r2SCAN predicts that AlSc2F9 (P-3m1, #164) ((0001) biaxial strain, ε∥ = -2.4%, ε⊥ = 0) has a mean distance to the nearest neighbour of 1.860 Å, a shortest distance from F to its first shell of neighbours of 1.779 Å and a longest distance from F to its first shell of neighbours of 1.985 Å. r2SCAN gives anatase-type SnO2 (I41/amd, #141) (remark: without LO-TO splitting) a highest zone-center phonon frequency of 753 cm-1. Experiment gives SnO2 (rutile, P42/mnm) a highest zone-centre phonon of 782 cm⁻¹ (single crystal, B2g, Raman active). LDA predicts that GeSbS3 (R-3, #148) (same cell size and shape as GeSbSe3) has a calculated band gap of 0.36 eV. PET-OMAD-S+D3(BJ) (machine-learned potential) predicts that tetragonal HfSrO3 (I4/mcm, #140) (biaxial ε∥ = +3%, (001) plane) has an energy relative to the unstrained cell of 22.00 meV/atom and a mean in-plane stress, positive in tension of 8.546 GPa. OFR2 predicts that SnTi2PbO6 (Amm2, #38) has a volume of 13.1 Å³/atom. PBEsol predicts that Cs3FrBr4 (Cmmm, #65) has a formation energy of -1.88 eV/atom. r2SCAN gives Al5P2AsN2 (I-4m2, #119) a calculated band gap of 1.50 eV. SCAN+rVV10 gives Pt2MgSi (I4/mmm, #139) a formation energy of -0.75 eV/atom. PBEsol predicts that RuHfN (P4/nmm, #129) has a density of states within about 0.2 eV of the Fermi level of 0.688 states/eV per atom, a shear modulus (Hill average) of 155.9 GPa, a Young's modulus (Hill average) of 394.5 GPa, an elastic constant C11 of 479.4 GPa, an elastic constant C12 of 221.1 GPa and an elastic constant C13 of 165.7 GPa. r²SCAN+D4 predicts that Cs3SbS3 (R3m, #160) has a hole mass (harmonic mean over directions) of 2.558 m_e. PET-MAD-S 1.6 (machine-learned potential) predicts that ordered CaGeTe0.5Se1.5 (Pm, #6) has a formation energy of -1.11 eV/atom. PET-OMat-S (machine-learned potential) gives Ta2O5 (Cmmm, #65) a mean lattice thermal conductivity at 300 K of 9.995 W/(m K) and a mean lattice thermal conductivity at 300 K with a single isotope of each element of 9.999 W/(m K). When Ta2O5 (phase not stated) is measured, the thermal conductivity is 0.12 W/(m K) (cross-plane, 0.5-2.0 um sputtered film on silicon). r²SCAN+D4 gives Al2Ca2O5 (Ima2, #46) a static dielectric constant of 11.3. WC gives RbMgCl3 (Pm-3m) (+1% biaxial strain in the (110) plane, other dimensions held) (remark: without LO-TO splitting) a highest zone-center phonon frequency of 280 cm-1. CHGNet 0.3.0 (machine-learned potential) predicts that B5PAsSb3 (R3m) (+1.5% biaxial strain in the (10-10) plane, other dimensions held) (remark: without LO-TO splitting) has a highest zone-center phonon frequency of 776 cm-1. HSE06 predicts that ZnHgSeTe (P3m1) (+3% biaxial strain in the (001) plane) has a calculated band gap of 0.26 eV. r²SCANh gives PdCs2F6 (P-3m1, #164) (at 5 GPa) a calculated smallest direct gap of 3.883 eV. r2SCAN predicts that BaLuPd2P2 (P-3m1) has a resistivity times mean free path, ρλ (along c) of 1335 10⁻¹⁶ Ω m². r2SCAN predicts that ordered Sr2TeBr0.5Cl1.5 (Cm, #8) has a lowest optical phonon at the zone centre (negative if imaginary) of 51.01 cm⁻¹, a mean electronic relative permittivity of 3.793 and a long-wavelength refractive index (mean over directions) of 1.948. HISS predicts that Ti2Rh4SiGe (Cmmm) (+0.75% biaxial strain in the (001) plane) has a calculated band gap of 0.00 eV. MACE-MPA-0 (machine-learned potential) gives YCuSrS3 (Cmcm, #63) (remark: without LO-TO splitting) a highest zone-center phonon frequency of 293 cm-1. PBEsol gives Fe2Pt (Fm-3m, #225) a density of states within about 0.2 eV of the Fermi level of 1.249 states/eV per atom, a mean Fermi velocity of 2.601 10⁵ m/s, a spin polarisation near the Fermi level of -67.52 % and a largest spin moment on one atom of 2.999 μB. r2SCAN predicts that ZnCuIr2 (P4mm, #99) (ε_[100] = -1.5%, uniaxial) has a density of states within about 0.2 eV of the Fermi level of 0.639 states/eV per atom, a mean Fermi velocity of 3.888 10⁵ m/s, an energy relative to the unstrained cell of 2.619 meV/atom and a uniaxial stress, positive in tension of -4.621 GPa. WC predicts that SnBa5S6 (C2/m, #12) has a formation energy of -2.02 eV/atom. HSE06 predicts that RbKCdTe2 (I-4m2) has a volume of 40.0 Å³/atom. PBEsol predicts that ordered KYSe1.5S0.5 (Cm, #8) (remark: doubtful: it relaxed to a cell whose proportions differ from the given one's by over 8%) has a calculated band gap of 1.89 eV. optB88-vdW predicts that Al3PdRh2 (P4/mmm, #123) has a formation energy of -0.98 eV/atom. LDA gives TiAg2 (P4/nmm) a shear modulus (Hill average) of 35.69 GPa, a Young's modulus (Hill average) of 98.60 GPa, an elastic constant C11 of 214.9 GPa, an elastic constant C12 of 68.27 GPa, an elastic constant C13 of 129.6 GPa and an elastic constant C33 of 162.8 GPa. LDA predicts that PdNi3Si2 (P4mm) has a formation energy of -0.63 eV/atom. TPSS gives CuFeN (P4/nmm, #129) (at 12 GPa) a density of states within about 0.2 eV of the Fermi level of 1.003 states/eV per atom, a spin polarisation near the Fermi level of -44.37 % and a largest spin moment on one atom of 1.981 μB. N12 predicts that RuAl (P2/m) has a calculated band gap of 0.00 eV. In experiments on RuAl (Pm-3m), the band gap is 0 eV (metallic, no gap). rVV10 gives Au6PdCd (I4/mmm, #139) (at 6 GPa) a density of states within about 0.2 eV of the Fermi level of 0.315 states/eV per atom.